According to PBE, trigonal In₂GaAlO₄ [P3̄1m] has a cell volume per atom of 12.7 A^3/atom.

According to PBEsol, a two-dimensional structure of WSSe (in-plane strain: +1.6%, biaxial) has a mean nearest-neighbour (NN) spacing of 2.454 Å, a thickness excluding van der Waals radii of 3.205 Å, a minimum first-shell distance around S of 2.416 Å and a longest S bond length in the first coordination shell of 2.416 Å.

When MoTe2 (P63/mmc) is measured, the highest zone-centre phonon is 290 cm⁻¹ (micro-Raman). At the vdW-DF-cx level, 2H-molybdenum ditelluride [P6₃/mmc] (remark: without LO-TO splitting) shows a highest phonon wavenumber at q = 0 (without LO–TO splitting) of 292 cm-1.

In experiments on Mg3Bi2 (P-3m1), the shear modulus is 13.4 GPa (resonant ultrasound spectroscopy) and the Young's modulus is 36 GPa (by resonant ultrasound spectroscopy). According to PET-OMAD-S (machine-learned potential), alpha-magnesium bismuthide has an arithmetic mean of the Voigt and Reuss shear moduli of 16.24 GPa, a modulus of elasticity (Hill average) of 42.74 GPa, a c11 of 63.46 GPa, a c12 of 33.36 GPa, a c13 of 23.48 GPa and a c33 of 62.34 GPa.

At the PBE level, hexagonal Ag₃Cl₂Br [P6̄m2] shows a crystallographic density D_x of 5.629 g cm⁻³, a mean nearest-neighbour (NN) spacing of 2.831 Å, a lattice parameter along the a axis of 4.013 Å, a unit cell dimension c of 10.04 Å and a mean bond length between the Ag site and its 6 nearest neighbours of 2.858 Å.

At the PBEsol level, orthorhombic ScCuSTe [Pmm2] ([001] axis strained uniaxially by -3%) (remark: without LO-TO splitting) shows a highest phonon wavenumber at q = 0 (without LO–TO splitting) of 392 cm-1.

According to PBEsol, tetragonal Pb₃SnTi₂O₉ [P4mm] (-1.5% equibiaxial strain in (001)) has a computed smallest direct gap of 2.505 eV.

According to LAK, Cd2SeTe [R-3m] has a density of states N(E) averaged over approximately E_F ± 0.2 eV of 0.184 states/eV per atom and a mean carrier speed at the Fermi energy of 4.277 10⁵ m/s.

According to PET-OMat-S (machine-learned potential), hexagonal HgZnTe₂ [P6₃mc] has a cell volume per atom of 33.1 A^3/atom.

According to r2SCAN, tetragonal AlCd₂ [I4/mmm] has a lowest zone-centre optic mode frequency (negative when imaginary) of 85.42 cm-1.

At the r2SCAN+D3(BJ) level, trigonal selenium (+2% strain along the [112̄0] axis, no transverse cell relaxation) shows an electron effective mass m* of 0.23 m_0.

At the PBE level, PrAlSn [I41md] (+1.5% biaxial strain in the (001) plane) shows a density of states N(E) averaged over approximately E_F ± 0.2 eV of 2.226 states/eV per atom, a spin polarisation near the Fermi level of 83.70 %, a highest spin magnetic moment among all atomic sites of 2.151 μ_B, an E_strain of 2.959 meV atom⁻¹ and a direction-averaged in-plane stress σ_ip (positive for tension) of 1.258 GPa.